First-principles data

[PBE] monoclinic double perovskite Ba2NdNbO6 [C2/m]: density = 6.26 g/cm³, energy above competing phases = -4 meV/atom [experiment: Ba2NdNbO6 (Fm-3m): density 6.534 g/cm³]
[PBE] Y3GaI3 [P-31m]: volume = 37 Å³ per atom
[r2SCAN] Mn3Rh [Pmma]: formation energy = -0.3 eV per atom
[r2SCAN] Pm4Lu2O9 [Cm]: formation energy = -3.7 eV per atom
[HSE06] KSrCl3 [R3c]: theoretical least direct gap = 6.71 eV
[r2SCAN] Pd4Au3Zn3Sn2 [P-3m1], no spin: shear modulus = 14 GPa, Young's modulus = 41 GPa
[PBE] EuGa2 [P6/mmm]: volume = 24 Å³ per atom [experiment: volume 24.63 Å³/atom (diffraction)]
[r2SCAN] Be5NiN3 [P-6m2]: density = 3.41 g/cm³, cohesive energy = 4.98 eV/atom, states at Fermi level = 0.14 per eV per atom
[HSEsol] Ba2ZnS3 [Cmcm]: formation energy = -1.8 eV per atom
[HSE06] Hg4F9 [P-42m]: theoretical band gap = 0.0 eV
[r2SCAN+U] Cr5O6 [Cmmm]: volume = 11 Å³ per atom
[PBE] Li2Ga2Se3S [P2_1]: net magnetic moment = 0.0 μB per atom
[HSEsol] K2Li3InTe4 [Ibam]: formation energy = -1.1 eV per atom
[HSE06] AgF2 [I4/mcm]: net magnetic moment = 0.0 μB per atom
[PBE] Sc2TiVSi2 [P-4m2]: density = 3.89 g/cm³, energy above competing phases = 20 meV/atom, cohesive energy = 5.33 eV/atom, states at Fermi level = 0.92 per eV per atom
[r2SCAN] CsFe2(PO4)2 [Pmc2_1]: formation energy = -2.2 eV per atom
[r2SCAN linear response] TiVSb [P4/nmm], transition: Néel: Curie-Weiss temperature by linear response = -1521 K
[r2SCAN+rVV10] Pd2BrCl3 [P1]: volume = 24 Å³ per atom
[PBE] Cr2BPS6 [R3]: formation energy = -0.6 eV per atom
[r2SCAN] Tl3MnFeS4 [P1]: density = 5.86 g/cm³, cohesive energy = 3.52 eV/atom
[r2SCAN] Ni3BP [Pnma]: net magnetic moment = 0.0 μB per atom
[r2SCAN+rVV10] Sr(N3)2 [Fddd]: bulk modulus = 46 GPa [experiment: bulk modulus 49.1 GPa]
[HSE06] natroxalate (Na2C2O4): formation energy = -1.6 eV per atom [experiment: formation enthalpy -1.7075 eV/atom (298 K)]
[HSE06] cubic RbCaF3: theoretical band gap = 8.7 eV [experiment: band gap 10.8 eV (perovskite, impurity luminescence excitation spectrum)]